DFT results

According to HSE, HfMgO3 (space group R-3) has a calculated direct gap Eg^dir of 6.81 eV, a mass per unit volume of 7.25 g/cm³ and a signed distance to the hull of all other phases (positive above) of 55 meV per atom.
According to r²SCAN, As2TeSe2 (space group P21/c) has a calculated direct gap Eg^dir of 1.66 eV.
At the r²SCAN level, Ge5Si11 (space group P1) shows a net magnetization of 0.00 Bohr magnetons per atom.
At the the study of a defect (r²SCAN, against HSE06's band edges) level, interstitial Co in Cu2ZnSnSe2S2 (space group Fmm2) shows a formation energy of the defect with the Fermi level at mid-gap, under growth conditions that favour it of 1.85 eV and a midgap interstitial formation energy E_form relative to the elemental phase of 1.60 eV.
At the r²SCAN level, GaPd2Sc (space group Fm-3m) shows an E_form of -0.88 eV per atom.
According to r²SCAN, SrCuP (space group P63/mmc) (temperature: 300) has a 4ph scattering rate Γ_4ph normalised by the total rate for heat-carrying modes at 300 K (BTE with r2SCAN force constants) of 6.4 % and a mean free path above which phonons carry half of the heat at 300 K (Boltzmann transport, r²SCAN) of 36.7 nm.
At the r²SCAN level, Zr3NiBa2F20 (space group P1) shows an E_form of -3.64 eV per atom.
At the r²SCAN level, Co3Mo2Si Laves phase(10-11) shows an E_surf of 2.81 J/m^2.
At the HSE level, Be2CdSe3 (space group Cmc21) shows a net magnetization of 0.00 Bohr magnetons per atom.
At the r²SCAN level, AlTi3H (space group Pm-3m) (spin polarization neglected) shows an E_form of -0.41 eV per atom.
According to r²SCAN, the (10-14) surface of Mg2NCl (space group R-3m) has a semilocal ionization energy of 4.90 eV and a depth of the conduction band minimum below the vacuum level in semilocal DFT of 1.77 eV.
According to r²SCAN+rVV10, CuBaAs2(131) (space group Cmcm) has a work function of 3.57 eV.
According to derived from HSE06, and from the study of doping limits (r²SCAN, against HSE06's band edges), chalcopyrite BeSiAs2 has a Fermi energy range ΔEF between the two doping limits of 1.85 eV.
At the r²SCAN level, ZrBa2O3 (space group Immm) shows a mass per unit volume of 5.97 g/cm³, a signed distance to the hull of all other phases (positive above) of 121 meV per atom, an E_coh per atom of 5.92 eV per atom and a density of states at the Fermi level of 0.12 per eV per atom.
At the GGA-PBEsol level, Pd21Mn11 (space group P4/mmm) shows a mass per unit volume of 10.41 g/cm³, a signed distance to the hull of all other phases (positive above) of 13 meV per atom and a density of states at the Fermi level of 0.56 per eV per atom.
According to r²SCAN, Ga8Ir3Lu3 (space group Immm) has a mass per unit volume of 11.30 g/cm³, a signed distance to the hull of all other phases (positive above) of 73 meV per atom, an E_coh per atom of 4.77 eV per atom and a density of states at the Fermi level of 0.41 per eV per atom.
At the r²SCAN level, Zn15CaSi8O40 (space group P1) shows an atomic volume of 13.7 Å3/atom.
At the r²SCAN level, ThTlN(102) (space group P4/nmm) shows a work function of 3.11 eV.
According to HSE06+D3, SnBeCu2Te4 (space group I-4) has an atomic volume of 25.7 Å3/atom.
According to r²SCAN+rVV10, otavite (CdCO3) (space group R-3c) has a net magnetization of 0.00 Bohr magnetons per atom.
At the r²SCAN+U+rVV10 level, rock salt MgO shows a mass per unit volume of 3.62 g/cm³. In experiments on MgO (Fm-3m), the density is 3.584 g/cm³ (rock salt, 298 K, X-ray density).
According to DD-RSH-CAM with spin-orbit coupling, CaGa2P2 (space group P63/mmc) has a calculated difference between the lowest direct and fundamental band gaps (E_dir − Eg) in DD-RSH-CAM of 0.84 eV.
According to r²SCAN+rVV10, RuNdSr2O6 (space group C2/m) has an energy separation to the next conduction band at the CBM of 0.45 eV, a minimum splitting between the top two valence bands near the VBM of 0.08 eV, a lowest hole effective mass in any crystal direction of 3.19 m₀, an effective hole mass mh* along the direction of largest mass of 6.87 m₀, an energy separation between the VBM and the opposite-spin valence band edge of 0.00 eV and an energy separation between the highest and second-highest valence bands at the VBM k-point of 0.24 eV.
According to r²SCAN+U, FeDyO3 orthoferrite has an atomic volume of 11.2 Å3/atom. When FeDyO3 (Pnma) is measured, the volume is 11.31 Å³/atom (293 K, diffraction).